Simulation summary

Crystal, Symmetry, Case, expt., Functional, Remark, Result
hafnium tin carbide MAX phase, -, -, -, rVV10, -, cell volume per atom 17.8 Å³ per atom
BaPd(IO3)4, P1, based on the r2SCAN crystal structure, band gap 1.97 eV (UV-vis diffuse reflectance), PBE0, -, theoretical band gap E_g 4.64 eV
EuIrGe3, I4mm, -, "bulk modulus 101.4 GPa (powder, synchrotron XRD in neon)", HSE06+D3, -, bulk modulus 113 GPa
Heusler Ru2HfSn, -, -, -, vdW-DF3-opt2, -, heat of formation -0.61 eV per atom
cadmium antimonide, Pbca, structure relaxed with r2SCAN+rVV10, -, CAM-B3LYP, -, theoretical smallest valence-to-conduction band separation at the same k-point 2.84 eV
FeB-type lanthanum monosilicide, -, -, volume 25.16 Å³/atom (diffraction), optB86b-vdW, -, cell volume per atom 25.2 Å³ per atom
CsOs2O6, Fd-3m, -, -, r2SCAN meta-GGA, -, heat of formation -1.36 eV per atom
B2 LaMg, Pm-3m, -, formation enthalpy -5.7 kcal/mol (298 K), "MACE-MPA-0 (a learned potential that was trained on PBE), at its own relaxed structure and not DFT's", -, heat of formation -0.12 eV per atom
spinel mercury chromium selenide, -, -, "band gap 0.3 eV (20 K, ARPES)", HSE06+D3, D3 may have made this false, theoretical band gap E_g 0.39 eV
rhombohedral praseodymium aluminate, -, -, -, PBE0, -, bulk modulus 205 GPa
Pb3BiV3O12, Cc, -, -, rev-vdW-DF2, -, heat of formation -2.05 eV per atom
langasite-type CTGS, -, -, volume 12.35 Å³/atom (diffraction), revTPSS, -, cell volume per atom 12.4 Å³ per atom
InPS4, I-4, -, volume 23.87 Å³/atom (diffraction), r2SCAN meta-GGA, -, cell volume per atom 25.0 Å³ per atom
BaFe2Se3, Pnma, -, -, r2SCAN+rVV10, in its own antiferromagnetic order, magnetic moment per atom 0.00 μB per atom
Mo2BC, Cmcm, -, "Debye temperature 529 K (complex orthorhombic, calorimetric, nominal composition)", optB86b-vdW, -, longitudinal sound speed 8.19 km s⁻¹; shear wave velocity 4.68 km s⁻¹; Debye temperature 709 K
KFeO2, Pbca, -, ordered moment 3.91 μB (for Fe), LAK, -, local spin moment on Fe 3.63 μB